Calculated properties

Task: estimate the DFT (PBEsol) result for MgS<sub>6</sub>V<sub>2</sub> [C2/m, #12] ((001) in-plane biaxial strain of +3%).
Answer: energy relative to the unstrained cell 7.050 meV/atom and mean in-plane stress, positive in tension 1.624 GPa

Task: estimate the EDIP (force field) result for open-framework elemental silicon (Si24) (remark: without LO-TO splitting).
Answer: top optical phonon 587 cm⁻¹
In experiments on Si (diamond cubic, Fd-3m), the highest zone-centre phonon is 520 cm⁻¹ (single crystal, micro-Raman).

Task: estimate the PET-OMat-S (machine-learned potential) result for Ni<sub>2</sub>RuW [I-4m2, #119].
Answer: shear modulus (Hill average) 100.7 GPa, Young's modulus (Hill average) 266.1 GPa, elastic constant C11 315.4 GPa, elastic constant C12 200.3 GPa, elastic constant C13 206.8 GPa and elastic constant C33 375.1 GPa

Q: What does HSE06 hybrid DFT give for MgPt<sub>2</sub>ScY [I-4m2, #119] ((001) in-plane biaxial strain of +1%)?
A: The lowest optical phonon at the zone centre (negative if imaginary) is 53.95 cm⁻¹.

Task: estimate the PET-MAD-S 1.6 (machine-learned potential) result for Cu<sub>3</sub>Rh<sub>2</sub> [R-3m, #166] ((0001) in-plane biaxial strain of +1.5%) (remark: without LO-TO splitting).
Answer: top optical phonon 245 cm⁻¹

Task: estimate the PET-OMAD-S (machine-learned potential) result for Li2GeMoN4 [I-4] (-1% biaxial strain in the (001) plane).
Answer: energy relative to the unstrained cell 0.814 meV/atom and mean in-plane stress, positive in tension -1.096 GPa

Task: estimate the PET-MAD-S 1.6 (machine-learned potential) result for Li<sub>2</sub>PRb [R-3m, #166] (remark: without LO-TO splitting).
Answer: top optical phonon 462 cm⁻¹

Q: What does DFT (PBEsol) give for Ge<sub>3</sub>MoPd<sub>3</sub>Ti<sub>2</sub> [Amm2, #38] (remark: doubtful)?
A: The electron-phonon coupling constant λ is 0.622 and the electrons' mean free path at 300 K is 1.155 nm.